Calculated properties

compound & space group & system & observed & theory & remark & result \\
\hline
BeCN2 & I-4m2, tetragonal & +1.5% equibiaxial strain in (001) & - & optB86b-vdW & - & strain energy 2.229 meV/atom; mean in-plane stress σ_∥ (positive = tensile) 2.670 GPa \\
Ca2RhAl3 & R-3m, rhombohedral & - & - & DFT-HSE06 & doubtful: it includes the strain energy of another functional's geometry & E_form -0.56 eV/atom \\
AlGaAsSb & Cc, monoclinic & - & - & DFT (LDA) & without LO-TO splitting & top zone-centre optical mode 350 1/cm \\
Ti3TaIn2 & P4/mmm & at 2.5 GPa & - & DFT-r2SCAN & - & lowest zone-centre optic mode frequency (negative when imaginary) 98.36 1/cm \\
PtIr2CuAl4 & P4mm, tetragonal & - & - & r2SCAN+D3(BJ) & - & near-Fermi-level density of states (DOS, window half-width ≈ 0.2 eV) 0.258 states/eV per atom \\
V2GeO & R3m, rhombohedral & - & - & MACE-MPA-0 (machine-learned potential) & doubtful: it relaxed to a cell whose proportions differ from the given one's by over 8%; without LO-TO splitting & top zone-centre optical mode 280 1/cm \\
V2O5 & Fdd2, orthorhombic & - & V2O5 (Pmmn): volume 12.91 Å³/atom (diffraction) & DFT-r2SCAN & - & mean atomic volume 20.0 Å3/atom \\
LaSiAl3 & I4mm, tetragonal & - & - & DFT-HSE06 & - & c33 137.5 GPa; c44 25.03 GPa; ν_H 0.339; longitudinal sound velocity v_l (polycrystalline) 5.392 km/s; S-wave velocity of the polycrystalline material 2.659 km/s; elastic-constant Debye temperature T_D 326.9 K \\
ScIr2Ga4 & R-3m, rhombohedral & - & - & vdW-DF3-opt2 & - & near-Fermi-level density of states (DOS, window half-width ≈ 0.2 eV) 0.498 states/eV per atom \\
Bi3O4Br & P4/mmm & - & - & M06 & - & calculated minimum direct energy gap 3.341 eV; median energy of optical excitations 7.819 eV \\
BaCaAu2 & P4/mmm, tetragonal & - & - & DFT-HSE06 & doubtful & mean Fermi speed 5.794 10⁵ m/s \\
Zr2Si2TeSe & P4mm, tetragonal & -2% equibiaxial strain in (110) & - & DFT-PBEsol & - & near-Fermi-level density of states (DOS, window half-width ≈ 0.2 eV) 0.103 states/eV per atom; strain energy 11.49 meV/atom; mean in-plane stress σ_∥ (positive = tensile) -4.917 GPa \\
HfRhNiCu & Pmmm, orthorhombic & +1.6% equibiaxial strain in (001) & - & GAM & - & near-Fermi-level density of states (DOS, window half-width ≈ 0.2 eV) 0.309 states/eV per atom; mean Fermi speed 2.996 10⁵ m/s; mean in-plane stress σ_∥ (positive = tensile) 3.472 GPa \\
Ca2Pd2Ag & Immm & - & - & PET-OMAD-S (machine-learned potential) & - & E_form -0.57 eV/atom \\
Ca2Rh3Pd & R-3m, rhombohedral & - & - & r2SCAN+rVV10 & - & E_form -0.48 eV/atom \\
C5Si3 & Pm, monoclinic & - & - & DFT-HSE06 & - & calculated bandgap 2.71 eV \\
Au2SnSSe2 & Cmc2_1, orthorhombic & keeping the Ag2SnSSe2 lattice & - & r2SCAN0 & doubtful & calculated bandgap 1.11 eV \\
Y2Se3 & R-3c, rhombohedral & keeping the La2Se3 lattice & - & DFT-r2SCAN & - & lowest zone-centre optic mode frequency (negative when imaginary) 73.51 1/cm; mean high-frequency relative permittivity 5.952; static refractive index n(0) averaged over directions 2.440; double refraction (n_e − n_o) -0.004 \\
Hf2ZrSnSe8 & P3m1, trigonal & - & - & vdW-DF2 & - & E_form -1.08 eV/atom \\
NbSi2C3 & I-4m2, tetragonal & - & - & PET-OMAD-S (machine-learned potential) & - & c44 54.52 GPa; ν_H 0.339; longitudinal sound velocity v_l (polycrystalline) 8.238 km/s; S-wave velocity of the polycrystalline material 4.067 km/s; elastic-constant Debye temperature T_D 601.1 K \\
In7P4Sb3 & R3m, rhombohedral & - & - & DFT-r2SCAN & - & E_form -0.26 eV/atom \\
HfV2O4 & Imma, orthorhombic & - & - & DFT-PBEsol & - & magnetic moment per atom 0.00 μB/atom \\
MgCd2ZnS4 & R3m & - & - & DFT-PBEsol & - & low-frequency dielectric constant 8.9 \\
Cs3F2I & P-3m1, trigonal & - & - & SevenNet-0 (machine-learned potential) & - & mean atomic volume 37.4 Å3/atom \\